First-principles data

| Compound | Symmetry | Case | Theory | Result | expt. |
|---|---|---|---|---|---|
| SrMg3SiN4 | I41/a | - | r2SCAN+D4 | ΔH_f -1.23 eV per atom | - |
| defect chalcopyrite mercury gallium selenide | - | - | vdW-DF-cx | atomic volume 25.4 Å3/atom | - |
| zinc antimonate (ZnSb2O6) | P4_2/mnm, No. 136 | on the r2SCAN structure | HISS | theoretical direct band gap 3.89 eV | band gap 3.35 eV (powder, UV-vis diffuse reflectance) |
| PbCrO4 | P21/c | - | vdW-DF3-opt2 | ΔH_f -1.82 eV per atom | formation enthalpy -217.7 kcal/mol (298 K) |